Simulation summary

At the PBE level, ordered Hf0.5Ti0.5NiSn in No. 31 shows a mean atomic volume of 18.4 Å³/atom.
According to GW (G0W0@PBE), AlSb in F-43m has a computed minimum direct energy gap of 2.338 eV. Experimentally, AlSb (F-43m) has a smallest direct gap of 2.3 eV (300 K).
According to CHGNet 0.3.0 (machine-learned potential), MgCdW2O8 in P2 has a mean atomic volume of 12.4 Å³/atom.
At the PET-OMat-S (machine-learned potential) level, ordered Zr0.25Ti0.75Si in No. 6 (-3% biaxial strain in the (001) plane, other dimensions held) shows an energy relative to the unstrained structure of 32.67 meV/atom and a mean biaxial stress (tension positive) of -11.90 GPa.
According to PBE, MnTiO3 in R3c has an orientationally averaged effective hole mass (harmonic average) of 4.495 mₑ and a maximum site-projected spin moment of 4.267 μ_B. As measured, MnTiO3 (R3c) has an ordered moment of 3.9 μB (for Mn, at 2 K, by neutron diffraction).
According to PBEsol, ordered Mg0.8Cd0.2O in No. 71 (at 2 GPa) has an a-axis lattice constant of 3.027 angstrom, a unit-cell parameter b of 4.341 angstrom, a c-axis lattice parameter of 15.32 angstrom, a ρ of 4.777 g/cm3, an average nearest-neighbor distance of 2.094 angstrom and a shortest Mg–neighbor distance in the first coordination shell of 2.051 angstrom.
At the optB88-vdW level, TaCu in No. 12 (+2% biaxial strain in the (010) plane, other dimensions held) shows a DOS within ~0.2 eV of EF of 0.705 states/eV per atom, an energy relative to the unstrained structure of 14.39 meV/atom and a mean biaxial stress (tension positive) of 7.108 GPa.
At the r2SCAN+rVV10 level, ordered PbZr0.5Ti0.5O3 in No. 87 (remark: doubtful) shows a conduction-band effective mass of 0.84 mₑ.
According to rVV10, SnSe in Cmcm (-1.5% uniaxial strain along [100]) has a largest Se–ligand distance in the first coordination shell of 3.061 angstrom and a strain averaged over the two transverse directions of 0.470 %.
At the PBE level, ZrSnTe4 in No. 156 shows a DOS within ~0.2 eV of EF of 0.407 states/eV per atom.
At the RPBE level, Heusler ZnCo2Ge (on the lattice of FeCo2Ge) (remark: doubtful) shows a spin polarization ratio near the Fermi energy of 44.48 %.
According to PET-OMat-S (machine-learned potential), ZrWO4 in No. 7 (remark: without LO-TO splitting) has a highest optical phonon frequency at Γ of 730 cm^-1.
According to AM05, ordered Zn0.5Mg0.5O in No. 129 (remark: doubtful: it relaxed to a cell whose proportions differ from the given one's by over 8%) has a formation energy of -1.82 eV atom⁻¹.
According to PBE, MoCu in No. 166 has a mean atomic volume of 14.3 Å³/atom.
According to PBE, Ta4HfNbC2N4 in P3m1 has a DOS within ~0.4 eV of EF of 0.458 states/eV per atom.
At the LDA level, InBNSb in No. 8 (at 0.5 GPa) shows a DOS within ~0.2 eV of EF of 0.312 states/eV per atom and a mean Fermi speed of 7.084 10⁵ m/s.